Simulation summary

rhombohedral Ca3AsPO8 [R3m], under uniaxial strain of +3% in the [11-20] direction, other dimensions fixed by PET-OMAD-S (machine-learned potential) -> energy relative to the unstrained cell 4.051 meV/atom, uniaxial stress, positive in tension 3.616 GPa
Bi2Al2As3Br3, sheet by HSE06 (remark: doubtful) -> electron affinity 4.08 eV
KMgP [P4/nmm] by r²SCAN -> static permittivity 10.2
hcp elemental magnesium, (10-10)-plane biaxial strain: -1.5% by PBE -> density of states within about 0.2 eV of the Fermi level 0.387 states/eV per atom, energy relative to the unstrained cell 2.692 meV/atom, mean in-plane stress, positive in tension -1.204 GPa
trigonal HgLiB2C2 [P-3m1] by PET-OMat-S (machine-learned potential) -> energy of formation 0.00 eV per atom
tetragonal Zr3HfO8 [P-4m2], (001)-plane biaxial strain: -1.5% by HSE06@PBE -> theoretical smallest direct gap 6.268 eV
rhombohedral Co9WTa2 [R3m], uniaxial strain ε = -0.75% along [11-20] by EAM (force field) -> energy relative to the unstrained cell 0.259 meV/atom, uniaxial stress, positive in tension -1.032 GPa
tetragonal Co6NbTa [P4/mmm], (100)-plane biaxial strain: -2.4% by PBE -> lattice constant c 7.088 Å, density 11.16 g/cm³, mean distance to the nearest neighbour 2.505 Å, shortest distance from Ta to its first shell of neighbours 2.509 Å, longest distance from Ta to its first shell of neighbours 2.568 Å, strain normal to the (100) plane 2.294 %
Cd2TeSe [P-4m2] by CHGNet 0.3.0 (machine-learned potential) -> lowest optical phonon at the zone centre (negative if imaginary) 27.98 cm⁻¹
KCu2BN2 [I4/mmm] by LDA -> density 5.075 g/cm³, mean distance to the nearest neighbour 1.830 Å, lattice constant a 3.769 Å, lattice constant c 9.445 Å, mean distance from the Cu site to its 4 nearest neighbours 2.141 Å
3C-carborundum [F-43m] by HSE06 -> theoretical band gap 2.32 eV [expt.: band gap 2.3 eV (β (cubic, 3C))]
cubic ZrHfSr2O6 [Fm-3m], at 10 GPa by r²SCANh -> theoretical band gap 5.07 eV
Mg3ZnO4 [P4/mmm] by MACE-MPA-0 (machine-learned potential) -> bulk modulus 154 GPa
eta2-CuAl, uniaxial strain ε = -1.2% along [001] by LDA -> longest distance from Cu to its first shell of neighbours 2.696 Å, mean transverse strain 0.326 %
L10 FePt by r²SCAN+rVV10 -> density of states within about 0.2 eV of the Fermi level 0.608 states/eV per atom, mean Fermi velocity 5.512 10⁵ m/s, spin polarisation near the Fermi level -54.81 %, largest spin moment on one atom 3.249 μB [expt.: ordered moment 2.8 μB (for Fe, by neutron diffraction, on a bulk sample)]
rutile TiO2 [P42/mnm], +1% uniaxial strain along [100] by GW (G0W0 from PBEsol) -> theoretical smallest direct gap 3.362 eV [expt.: unstrained TiO2 (rutile, P42/mnm): smallest direct gap 3.2 eV]
tetragonal RhZnCoO4 [P4122] by PBE+U -> volume 11.2 Å³ per atom
Ta5NbN6 [Cm], +3% uniaxial strain along [100] by PBEsol -> longest distance from Nb to its first shell of neighbours 2.189 Å, mean transverse strain -0.735 %
rhombohedral FePSe3 [R-3], -3.6% biaxial strain parallel to (0001), zero out-of-plane strain by vdW-DF-cx (remark: doubtful) -> density of states within about 0.2 eV of the Fermi level 0.428 states/eV per atom
Sc3In2AlN6 [P3m1] by PBE -> hole mass (harmonic mean over directions) 0.869 m_e
delta3-molybdenum mononitride, (0001)-plane biaxial strain: +1% by PBE -> density of states within about 0.4 eV of the Fermi level 0.391 states/eV per atom
Fe2GeSi [P-6m2] by LDA -> density of states within about 0.4 eV of the Fermi level 0.871 states/eV per atom, spin polarisation near the Fermi level -56.27 %, largest spin moment on one atom 1.095 μB
hexagonal Mg2PBr [P-6m2] by GLLB-SC -> hole mass (harmonic mean over directions) 0.775 m_e
α-titanium by PBEsol -> elastic constant C33 197.6 GPa, elastic constant C44 40.41 GPa [expt.: C33 181 GPa (hcp), C44 46.5 GPa (experimental value quoted from Landolt-Börnstein)]